How well do first-principles methods describe L12 TiZn3 (Pm-3m)?

Volume: calculated: rev-vdW-DF2 14.78 Å³/atom; revPBE 15.34 Å³/atom; PBE 15.07 Å³/atom; optB88-vdW 14.83 Å³/atom; SevenNet-l3i5 (machine-learned potential) 15.12 Å³/atom; PW91 14.88 Å³/atom; PBEsol 14.32 Å³/atom; r2SCAN 14.58 Å³/atom; WC 14.21 Å³/atom; RPBE 15.56 Å³/atom; r2SCAN+rVV10 14.47 Å³/atom; LDA 13.83 Å³/atom; PET-OMat-S (machine-learned potential) 15.05 Å³/atom; MACE-MPA-0 (machine-learned potential) 15.17 Å³/atom | expt.: 15.20 Å³/atom (diffraction)
Lattice constant a: calculated: r2SCAN 3.881 Å; PBE 3.922 Å; PBEsol 3.856 Å | expt.: 3.932 Å (diffraction)